Calculated properties

[r²SCAN] geikielite (magnesium titanate) in R3̄, no. 148: volume per atom = 10.2 Å3/atom; vs measured: volume 10.25 Å³/atom (diffraction)
[PBEsol] rhombohedral Pb₂CGe in R3m, no. 160: unit-cell edge length a = 4.047 Å, lattice constant c = 20.96 Å, mass per unit volume = 8.362 g/cm^3, average nearest-neighbor distance = 2.414 Å, shortest interatomic distance = 2.283 Å
[PBEsol] TaWMo2 in Fm-3m: volume per atom = 15.9 Å3/atom
[rev-vdW-DF2] monoclinic LiNH₂O₃ in P2₁/c, no. 14: mean layer spacing = 7.087 Å
[optB88-vdW] zinc-blende beryllium sulfide in F4̄3m, no. 216 (remark: doubtful): maximum zone-centre vibrational frequency of the computational cell = 794.0 cm^-1
[r²SCAN] monoclinic ordered Hg₀.₂₅Zn₀.₇₅Te₀.₅Se₀.₅ in Cm, no. 8: average distance between Se and its 4 nearest neighbours = 2.543 Å, average distance between Te and its 4 nearest neighbours = 2.680 Å
[PBE] HfC in I4/mmm, N substituting for C, under -0.8% of biaxial strain in the (001) plane, 1 in 16: density of states within about 0.4 eV of the Fermi energy = 0.143 states/eV per atom
[PBEsol+D3(BJ)] rhombohedral ordered Mg₀.₅Zn₀.₅O(112̄0) in R3̄m, no. 166, t_film = 8.9 Å: CBM depth below vacuum = 3.56 eV
[HSE06@PBE] cubic aluminum phosphide(110), t_film = 7.8 Å: valence band maximum below the vacuum level = 6.25 eV
[HSE06@PBE] beta-lutetium pyrosilicate: calculated width of the largest electronic gap close to E_F = 6.622 eV, calculated energy of the lowest unoccupied state relative to the highest occupied state = 6.622 eV; vs measured: optical gap 7.15 eV (10 K, exciton peak in synchrotron VUV luminescence excitation)
[optB88-vdW] orthorhombic ordered W₀.₅Mo₀.₅Se₁.₅Te₀.₅ in Pmn2₁, no. 31: calculated direct gap E_g,dir = 0.951 eV
[PBE+rVV10L] cubic ordered Si₀.₅Sn₀.₅ in F4̄3m, no. 216, neutral Sn vacancy, 32-atom simulation cell: net spin magnetic moment per cell = 0.000 μB, largest on-site spin moment = 0.000 μB
[r²SCAN] orthorhombic ordered Al₀.₅In₀.₅As₀.₂₅Sb₀.₇₅ in Amm2, no. 38 (remark: doubtful: the gap is so narrow that the bands may be inverted): electron effective mass m* = 0.05 m_0
[r²SCAN] orthorhombic In₅NP₃As(010) in Imm2, no. 44, t_film = 4.1 Å: valence band maximum below the vacuum level = 5.14 eV
[PBE] monoclinic Sc₂TiSiO₇ in Cm, no. 8, neutral O vacancy (site 4 of 5), 33-atom supercell, referenced to the pure elements: E_form = 5.99 eV
[PBEsol] Y3InN4 in Pmmm (remark: doubtful): static k value = 59.1